TlInP2Se6 [P-1]; r2SCAN+rVV10; magnetization M 0.0 μ_B/atom
PtTeBr [P42/mmc]; r2SCAN+rVV10; mass density 8.29 g/cm^3; energy of cohesion 3.80 eV atom⁻¹; density of states at the Fermi level 0.26 per eV per atom
PTeCl [P63mc]; r2SCAN+D4; mean atomic volume 25 Å^3/atom
BiFeS$_2$Cl [#62]; r2SCAN; mass density 5.58 g/cm^3; signed distance to the hull of all other phases (positive above) 38 meV atom⁻¹; energy of cohesion 3.48 eV atom⁻¹
YNb$_4$N$_5$ (yttrium niobium nitride) [#166]; r2SCAN; ΔE$_f$ -1.4 eV atom⁻¹
Fe$_2$OF$_4$ [#10]; r2SCAN+U; magnetization M 0.0 μ_B/atom
NaCl-type CdTe; r2SCAN; G 22 GPa; Young's modulus (Y) 58 GPa [experiment: CdTe (F-43m): shear modulus = 13.9 GPa (polycrystal), Young's modulus = 36.5 GPa (polycrystal, 298 K, hot-pressed)]
calcium hexafluorosilicate [R-3m]; HSE06; calculated bandgap 9.8 eV
BCN [#36]; r2SCANh; magnetization M 0.0 μ_B/atom
matlockite-type PbBrF; an optimally tuned hybrid with spin-orbit coupling; calculated bandgap 3.9 eV
PdBr$_2$ (palladium bromide) [#12]; optB86b-vdW; magnetization M 0.0 μ_B/atom
CdZnS$_2$ (cadmium zinc sulfide) [#115]; r2SCAN+rVV10 (remark: the crystal is unstable); negative of the reaction energy for O$_2$ uptake 3.99 eV per molecule
KPO$_3$ [#14]; r2SCAN; ΔE$_f$ -2.4 eV atom⁻¹ [experiment: KPO3 (monoclinic, P21/c): formation enthalpy = -1246 kJ/mol]
Cs2NaBi [P63/mmc]; HSEsol; calculated E$_g$^dir 0.61 eV; mass density 4.50 g/cm^3; signed distance to the hull of all other phases (positive above) -17 meV atom⁻¹
LaAgSnSe3 [P3m1]; r2SCAN+rVV10; mass density 6.23 g/cm^3; signed distance to the hull of all other phases (positive above) 116 meV atom⁻¹; energy of cohesion 4.25 eV atom⁻¹
CsTl$_2$F$_6$ (cesium thallium fluoride) [#225], no spin; r2SCAN; compression modulus 64 GPa
Li$_2$Ag$_4$O$_3$ (lithium silver oxide) [#12]; PBEsol, Reuss's bound at 300 K; PBEsol Reuss bulk modulus K$_R$ at 300 K 70 GPa
Li2ZrS3 [C2/m]; PBE; mean atomic volume 18 Å^3/atom
Na$_4$LiFeF$_8$ (sodium lithium iron fluoride) [#65]; r2SCAN+U; mean atomic volume 13 Å^3/atom
Co$_2$O$_3$ (cobalt oxide) [#2]; r2SCAN+U; mean atomic volume 10 Å^3/atom
MnC2O5 [#227]; r2SCAN+U+rVV10; ΔE$_f$ -1.5 eV atom⁻¹
Cs3Au3SbP [R3m]; r2SCAN; mean atomic volume 36 Å^3/atom
Ba3Lu4O9 [R3]; r2SCAN; r2SCAN-calculated ε$_{inf}$ 4.00
Cs$_2$ScRe(CN)$_6$ [#225]; r2SCAN; magnetization M 0.0 μ_B/atom
GdScBe2Si2 [P-6m2]; PBEsol, at 300 K with vibrations; atomic volume at 300 K with phonon contributions (PBEsol) 16.19 Å^3/atom
Cu$_2$MgSnS$_4$ (copper magnesium tin sulfide) [#121]; r2SCAN+rVV10; mass density 4.06 g/cm^3; signed distance to the hull of all other phases (positive above) 27 meV atom⁻¹; energy of cohesion 3.96 eV atom⁻¹
Cs2Ce(PO4)2 [P-3]; r2SCAN; magnetization M 0.0 μ_B/atom
Rb$_2$LiYSb$_2$ (rubidium lithium yttrium antimonide) [#115]; HSE06; calculated E$_g$^dir 2.34 eV
intermetallic ScCd$_3$ [#194]; r2SCAN; mean atomic volume 21 Å^3/atom [experiment: volume = 21.05 Å³/atom (diffraction)]
K2O [Imma]; HSE06; magnetization M 0.0 μ_B/atom
Ba$_2$IrO$_4$ (barium iridium oxide) [#139]; r2SCAN+rVV10; calculated bandgap 0.0 eV [experiment: Ba2IrO4 (I4/mmm): band gap = 0.11 eV (film, 295 K, optical absorption edge)]
Nb3S5 [Cm]; PBE; mass density 4.78 g/cm^3; signed distance to the hull of all other phases (positive above) 67 meV atom⁻¹; energy of cohesion 5.63 eV atom⁻¹; density of states at the Fermi level 0.42 per eV per atom